DFT results

We ran HSEsol+SOC on Mg2In3GaO8 (R-3m) (-3.6% biaxial strain in the (11-20) plane) and found that its calculated band gap is 3.68 eV.
When Sc3HfSb2C2 (P3m1) is calculated with DFT-LDA, the formation energy is -0.85 eV/atom.
We ran LDA (VWN) on Co₂P₂SeS (P2₁, #4) (remark: doubtful: it includes the strain energy of another functional's geometry) and found that its energy of mixing from CoPS and CoPSe in the P213 structure is 15.97 meV/atom.
When TiNbCN (P2₁/m, #11) is calculated with DFT (PBEsol), the calculated band gap is 0.00 eV.
When TiPdCu (I4mm, #107) is calculated with PET-MAD-S 1.6 (machine-learned potential), the volume is 14.2 Å³/atom.
We ran DFT (PBEsol) on AgHg₂InSe₃S (Cm, #8) and found that its volume is 27.1 Å³/atom.
We ran HSE06 hybrid DFT on half-Heusler LuNiSb (F-43m, #216) and found that its calculated band gap is 0.36 eV.
When Ti3W2 (R-3m) is calculated with HISS (remark: without LO-TO splitting), the highest zone-center phonon is 268 cm-1.
When CaRu₂Al₃ (P4/mmm, #123) is calculated with r2SCAN+SOC, the density of states within about 0.2 eV of the Fermi level is 0.489 states/eV per atom.
When CaRu₂GeP (I4mm, #107) is calculated with r2SCAN meta-GGA, the resistivity times mean free path, ρλ (along c) is 11.77 10⁻¹⁶ Ω m².
We ran r2SCAN+SOC on VMoSi₃Ge (Cm, #8) and found that its calculated band gap is 0.00 eV.
When IrAl₅ (Pmmm, #47) is calculated with DFT-LDA, the density of states within about 0.2 eV of the Fermi level is 0.374 states/eV per atom.
We ran r2SCAN meta-GGA on Cd4ZnSTe4 (R3m) (-1.5% biaxial strain in the (11-20) plane) and found that its energy relative to the unstrained cell is 3.344 meV/atom and its mean in-plane stress, positive in tension is -1.122 GPa.
We ran DFT (PBEsol) on RhB (P-6m2) and found that its resistivity times mean free path, ρλ (along c) is 24.50 10⁻¹⁶ Ω m².
We ran PET-OMat-S (machine-learned potential) on Mg₃Ni₂Cu (Cmmm, #65) (remark: without LO-TO splitting) and found that its highest zone-center phonon is 299 cm-1.
When Pt₂CuAl (P4/mmm, #123) is calculated with r2SCAN meta-GGA, the volume is 13.8 Å³/atom.
We ran rVV10 on PtS₂Cl₆ (P-1, #2) (at 8 gigapascals) and found that its volume is 20.2 Å³/atom.
We ran DFT (PBEsol) on Ba₃GeO₅ (P-43m, #215) and found that its static dielectric constant is 17.1.
We ran PET-MAD-S 1.6+D3(BJ) (machine-learned potential) on MgZrTeO6 (P312) (+1% biaxial strain in the (11-20) plane) and found that its energy relative to the unstrained cell is 1.482 meV/atom and its mean in-plane stress, positive in tension is 1.893 GPa.
When Ti2TaNi (P4/mmm) is calculated with r2SCAN meta-GGA (remark: without LO-TO splitting), the highest zone-center phonon is 253 cm-1.
We ran HSE06 hybrid DFT on Mg₂SnGeN₄ (Pmn2₁, #31) (-1.5% uniaxial strain parallel to [100]) and found that its calculated band gap is 2.81 eV.
We ran HSE06 hybrid DFT on Sc2Te3 (C2/c) (at 2 GPa) and found that its volume is 28.7 Å³/atom. In the lab, Sc2Te3 (Fddd) at ambient pressure shows a volume of 29.41 Å³/atom (298 K, diffraction).
When KAlF₂Cl₂ (P4/mmm, #123) is calculated with r2SCAN meta-GGA, the formation energy is -2.84 eV/atom.
We ran DFT (PBEsol) on Ti₂PtPdCu₂Al₂ (P-4m2, #115) and found that its volume is 14.1 Å³/atom.
We ran HSE06 hybrid DFT on Pd₃CuIn₂ (P4/mmm, #123) and found that its volume is 16.2 Å³/atom.
We ran SCAN on Mg₂TiTaN₄ (P2/m, #10) (remark: doubtful: it includes the strain energy of another functional's geometry) and found that its formation energy is -1.48 eV/atom.
When WMoN (C2/m, #12) is calculated with r2SCAN meta-GGA, the electron-phonon coupling constant λ is 0.649 and the electrons' mean free path at 300 K is 3.385 nm.
When Te₂Se (R3m, #160) (at 1.5 gigapascals) is calculated with HSE06+D3(BJ), the calculated band gap is 0.56 eV.
When SrLiIn4Pd2 (Immm) is calculated with r2SCAN meta-GGA, the density is 7.139 g/cm³, the mean distance to the nearest neighbour is 2.733 Å, the lattice constant a is 4.279 Å, the lattice constant b is 8.087 Å, the lattice constant c is 10.31 Å and the mean distance from the Li site to its 2 nearest neighbours is 2.508 Å.
We ran rev-vdW-DF2 on PbSb2O6-type CaSb₂O₆ (ε_biax = -4.5% in the (0001) plane, all other strains zero) and found that its electron effective mass is 0.42 m_e.
We ran AM05 on Ti (P6/mmm, #191) (-2.4% uniaxial strain parallel to [1-100]) and found that its mean Fermi velocity is 2.253 10⁵ m/s.
When KInSTe (Cc, #9) (at the lattice parameters of AgInSTe) is calculated with sX-LDA, the calculated band gap is 1.74 eV.